First-principles data

According to PBE0@PBE, Cs2FI (R-3m) has a calculated band gap of 5.3 eV. According to DFT (PBE), beta′-ZnAg has a calculated band gap of 0.0 eV. As measured, ZnAg (phase not stated) has a band gap of 0 eV (metallic, no gap). According to DFT-LDA, Sn2CGe (Pmm2) (at p = 3 GPa) has a calculated band gap of 0.0 eV. At the DFT (PBEsol) level, MgZn5O6 (P3m1) shows a calculated band gap of 1.0 eV. According to GLLB-SC, InGa3P2As2 (Pmm2) has a calculated band gap of 1.3 eV. At the DFT-LDA level, ZrSi4GeN8 (I-4) shows a calculated band gap of 2.4 eV. At the r2SCAN meta-GGA level, a sheet of CdBr2 (on the lattice of CdCl2) shows a calculated band gap of 4.0 eV. According to revTPSS, RuCo2Pd2Si10 (I4mm) (at p = 12 GPa) has a calculated band gap of 0.0 eV. According to GW (G₀W₀@PBE), HfSnO4 (P-4m2) has a calculated band gap of 2.9 eV. According to r2SCAN meta-GGA, NbO2 (I41/amd) (-1.5% biaxial strain in (001), no Poisson relaxation) has a calculated band gap of 0.0 eV. As measured, unstrained NbO2 (I41/a) has a band gap of 0.88 eV. At the HSE06 hybrid DFT level, Ba2ZrTiO6 (P4/mmm) (uniaxially strained by +1.2% along [110]) shows a calculated band gap of 3.1 eV. Measurements on unstrained Ba2ZrTiO6 (alloy, Pm-3m) find a band gap of 3.3 eV (diffuse reflectance). According to r²SCAN+rVV10, SnMoSe4 (P-3m1) (at p = 3 GPa) has a calculated band gap of 0.0 eV. According to DFT (PBE), W3AlMo2N6 (Cm) (+2.25% shear deformation between [001] and [010]) has a calculated band gap of 0.0 eV. According to r²SCAN+D3(BJ), CO2 (P6222) has a calculated band gap of 7.1 eV. According to GFN1-xTB (tight binding), Si3C2 (Cm) (uniaxially strained by +0.8% along [010]) has a calculated band gap of 0.0 eV. According to DFT (PBEsol), MgHg4S5 (I-4) has a calculated band gap of 0.2 eV. At the DFT-LDA level, hexagonal Ge2Sb2Te5 (P-3m1) shows a calculated band gap of 0.2 eV. In the lab, it shows an optical gap of 0.5 eV (hexagonal). According to HSE06 hybrid DFT, ReBiO4 (Cmcm) has a calculated band gap of 0.0 eV. According to r2SCAN meta-GGA, B1 AlN (+2% biaxial strain in (111), no Poisson relaxation) has a calculated band gap of 4.9 eV. As measured, unstrained AlN (wurtzite, P63mc) has a band gap of 6.2 eV (298 K). According to RPBE, RuPd2Ni3Si3 (Amm2) has a calculated band gap of 0.0 eV. According to DFT (PBE), ZrTiO4 (P21) (uniaxial ε_[010] = +3%, ε⊥ = 0) has a calculated band gap of 2.5 eV. When unstrained ZrTiO4 (alloy, Pbcn) is measured, the band gap is 3.65 eV (diffuse reflectance at room temperature). According to HSE06@PBE, In2GaAlN4 (Pm) (+1.8% shear deformation between [001] and [010]) has a calculated band gap of 1.8 eV. At the DFT (PBE) level, AgFeC2O6 (R-3) (-3% uniaxial strain along [0001], other dimensions held) (remark: not the ground state) shows a calculated band gap of 0.3 eV. At the GW (G₀W₀@PBE) level, PbSnS2 (R-3m) (remark: doubtful: the step to a band edge, which was taken from another method's bands, may not hold here) shows a calculated band gap of 0.0 eV. Experiment gives PbSnS2 (Pnma) an optical gap of 1.05 eV.